Computed values

cubic LiZn (space group Pm-3m, no. 221) by WC → compression modulus 39 GPa
hexagonal AsCa3Li3PSb (space group P-6, no. 174) by MACE-MPA-0 (machine-learned potential) → compression modulus 44 GPa
orthorhombic GeO4Ti (space group Cmmm, no. 65), using the SnGeO4 cell parameters by rigid-ion Morse (force field) → compression modulus 178 GPa
orthorhombic FNbP (space group Cmmm, no. 65) by PET-MAD-S 1.6 (machine-learned potential) → compression modulus 128 GPa
monoclinic GaN2Y (space group Cm, no. 8) by PET-MAD-S 1.6 (machine-learned potential) → compression modulus 129 GPa
monoclinic lithium zinc nitride (space group P21/c, no. 14) by GGA-PBEsol → compression modulus 77 GPa
monoclinic GeNiPt3Si3 (space group Pm, no. 6) by SevenNet-l3i5 (machine-learned potential) → compression modulus 146 GPa
MgPb (space group R-3m), on the lattice of InPb by GGA-PBEsol → compression modulus 26 GPa
Ge3Si3N8 (space group R3) by PET-OMat-S (machine-learned potential) → compression modulus 217 GPa
CdZn3O4 (space group R3m) by MACE-MPA-0+D3(BJ) (machine-learned potential) → compression modulus 120 GPa
anti-CdI2-type silver subfluoride by revPBE+D3(BJ) → compression modulus 97 GPa
rhodium by GGA-PBE (remark: doubtful) → compression modulus 258 GPa [experiment: bulk modulus 270.4 GPa (298 K, isothermal)]
wurtzite lithium bromide by r2SCAN+D3(BJ) → compression modulus 23 GPa [experiment: LiBr (Fm-3m): bulk modulus 26.3 GPa (4.2 K)]
InN (space group P63/mmc) by PET-OMat-S (machine-learned potential) → compression modulus 144 GPa [experiment: InN (wurtzite, P63mc): bulk modulus 139 GPa (X-ray)]
monoclinic Hg3S2Se (space group C2, no. 5) by MACE-MPA-0+D3(BJ) (machine-learned potential) → compression modulus 26 GPa
hexagonal Fe2SbTe (space group P-6m2, no. 187) by PET-OMat-S (machine-learned potential) → compression modulus 39 GPa